{"formula": "CaCuLaNi", "sg": "Amm2", "xc": "PET-OMat-S (machine-learned potential)", "average volume per atom [Å³/atom]": 23.3}
{"formula": "Ga2GeSe", "sg": "I-42d", "xc": "HSE", "average volume per atom [Å³/atom]": 24.0}
{"formula": "BiLa6O6Sb", "sg": "Cm", "xc": "MACE-MPA-0+D3(BJ) (machine-learned potential)", "average volume per atom [Å³/atom]": 21.7}
{"formula": "Ag2As5Ge4P", "sg": "P1", "xc": "r²SCAN", "average volume per atom [Å³/atom]": 23.3}
{"formula": "Ca2O3SSr2", "sg": "Imm2", "xc": "HSE", "average volume per atom [Å³/atom]": 18.3}
{"formula": "Cu8Sn3", "sg": "C2/m", "xc": "GGA-PBEsol", "average volume per atom [Å³/atom]": 14.2}
{"formula": "In2Se", "sg": "P-3m1", "xc": "r²SCAN", "average volume per atom [Å³/atom]": 27.5}
{"formula": "BiO8SbSc2", "sg": "Cmmm", "xc": "r2SCAN+D3(BJ)-ATM", "average volume per atom [Å³/atom]": 12.3}
{"formula": "TaVSi", "sg": "Pnma", "xc": "r²SCAN", "average volume per atom [Å³/atom]": 14.5}
{"formula": "BaO", "sg": "F-43m", "xc": "DFT-LDA", "average volume per atom [Å³/atom]": 24.4}
{"formula": "C2N4Sn", "sg": "Pn-3m", "xc": "HSE", "average volume per atom [Å³/atom]": 27.5}
{"formula": "LaN4Sm3", "sg": "Pm-3m", "xc": "r²SCAN", "average volume per atom [Å³/atom]": 16.8}
{"formula": "Fe2AlB2", "sg": "Cmmm", "xc": "r²SCAN", "average volume per atom [Å³/atom]": 9.1, "experiment": "volume 9.28 Å³/atom (diffraction)"}
{"formula": "Al2MgZn2", "sg": "I4/mmm", "xc": "PET-MAD-S 1.6 (machine-learned potential)", "average volume per atom [Å³/atom]": 17.5}
{"formula": "C5Ta2Zr3", "sg": "C2/m", "xc": "GGA-PBEsol", "average volume per atom [Å³/atom]": 11.9}
{"formula": "Cu3Ni2Pt2Ru", "sg": "I4mm", "xc": "MACE-MPA-0 (machine-learned potential)", "average volume per atom [Å³/atom]": 13.0}
{"formula": "BiCa2Mg2P2SbSr2", "sg": "Cm", "xc": "HSE", "average volume per atom [Å³/atom]": 29.0}
{"formula": "Ru2V5", "sg": "C2/m", "xc": "PET-OMAD-S (machine-learned potential)", "average volume per atom [Å³/atom]": 12.9}
{"formula": "Cu2Se3Si", "sg": "Cmc21", "xc": "r²SCAN", "average volume per atom [Å³/atom]": 20.7}
{"formula": "BaO7Sn2Zr", "sg": "C2", "xc": "r²SCAN", "average volume per atom [Å³/atom]": 16.1}
{"formula": "AuBiCa2", "sg": "Fm-3m", "xc": "PET-MAD-S 1.6 (machine-learned potential)", "average volume per atom [Å³/atom]": 27.4}
{"formula": "CoIn8", "sg": "P-62m", "xc": "PET-OMat-S (machine-learned potential)", "average volume per atom [Å³/atom]": 24.6}
{"formula": "TiV", "sg": "P4/nmm", "xc": "r²SCAN", "average volume per atom [Å³/atom]": 15.3}
{"formula": "InTi3", "sg": "Pm-3m", "xc": "PET-OMAD-S (machine-learned potential)", "average volume per atom [Å³/atom]": 17.4}
{"formula": "AlB2P2Sb", "sg": "P3m1", "xc": "r²SCAN", "average volume per atom [Å³/atom]": 16.8}
{"formula": "Te2As2S", "sg": "R-3m", "xc": "r2SCAN+D3(BJ)", "average volume per atom [Å³/atom]": 25.5}
{"formula": "Ni2AuCu", "sg": "I-4m2", "xc": "MACE-MPA-0 (machine-learned potential)", "average volume per atom [Å³/atom]": 12.9}
{"formula": "Ag2GeMgO4", "sg": "I-4", "xc": "DFT-LDA", "average volume per atom [Å³/atom]": 13.2}
{"formula": "Al6IrSi2", "sg": "P-62m", "xc": "GGA-PBEsol", "average volume per atom [Å³/atom]": 15.9}
{"formula": "Sc3Co2RhPt6", "sg": "C2/m", "xc": "SOGGA11", "average volume per atom [Å³/atom]": 15.4}
{"formula": "MoRh5RuTa", "sg": "Amm2", "xc": "MACE-MPA-0 (machine-learned potential)", "average volume per atom [Å³/atom]": 14.5}
{"formula": "Mo5TiV6", "sg": "Cmmm", "xc": "r²SCAN", "average volume per atom [Å³/atom]": 14.4}